Simulation summary

According to r2SCAN+rVV10, a (0001) slab of MgPdO3 (R-3) has an E_vac − E_VBM of 7.87 eV. According to HSE06 hybrid DFT, SrLaAlGeO6 (F-43m) has a calculated minimum direct band gap of 5.19 eV and a calculated band gap including spin-orbit coupling of 5.18 eV. At the r2SCAN meta-GGA level, the (100) surface of Ba6Ti4Nb4O19 (Amm2) shows a surface formation energy of 0.45 J/m^2. According to r2SCAN meta-GGA, a H_{i} center in ScMg5 (Cmmm) (remark: in a cell of 12 atoms) has an interstitial hydrogen binding energy of 0.65 eV and an effective volume of one added hydrogen atom of 2.8 Å³. At the r2SCAN meta-GGA level, CaSc2S4 (Pnma) shows an enthalpy of formation of -2.28 eV per atom. At the r2SCAN meta-GGA level, FeRh6B3 (Cm) shows a max. atomic moment of 3.08 μ_B, a saturation magnetisation μ_0M_s of 0.50 T, an abs((N_↑ − N_↓)/(N_↑ + N_↓)) at EF of 28 % and a magnetic energy difference ΔE = E_other − EFM (lowest-energy other order) of 37 meV per magnetic atom. In experiments on FeRh6B3 (alloy, P63mc), the saturation moment per atom is 0.36 μB (magnetisation measurement). According to r2SCAN+U+rVV10, Cu9O8(O2) (P2_1/c) has an enthalpy of formation of -0.73 eV per atom. At the r2SCAN meta-GGA level, PtTi14As7Te14 (R-3) shows an average volume per atom of 22.8 A^3/atom. At the r2SCAN meta-GGA level, LiGdMgN2 (P2/m) shows an average volume per atom of 12.4 A^3/atom. According to r2SCAN+rVV10, CsNO3 (R3m) has an incompressibility of 20 GPa. In the lab, CsNO3 (P31) shows a bulk modulus of 19.2 GPa. At the r2SCAN meta-GGA level, Sr29La2O32 (C2/m) shows an enthalpy of formation of -3.01 eV per atom. According to r2SCAN meta-GGA, AgAu2Sc6Ga3O15 (Cmc2_1) has an enthalpy of formation of -2.74 eV per atom. At the r2SCAN+rVV10 level, Nd3AsSe3 (R3c) shows an enthalpy of formation of -2.10 eV per atom. At the r2SCAN+rVV10 level, a (100) slab of Ba2BiInSe5 (Pnma) shows a surface formation energy of 0.40 J/m^2. According to r2SCAN meta-GGA, Y2MgNSe2F (P-1) has an incompressibility of 80 GPa. At the r2SCAN meta-GGA level, ZrGa2Al (P-3m1) shows an incompressibility of 105 GPa.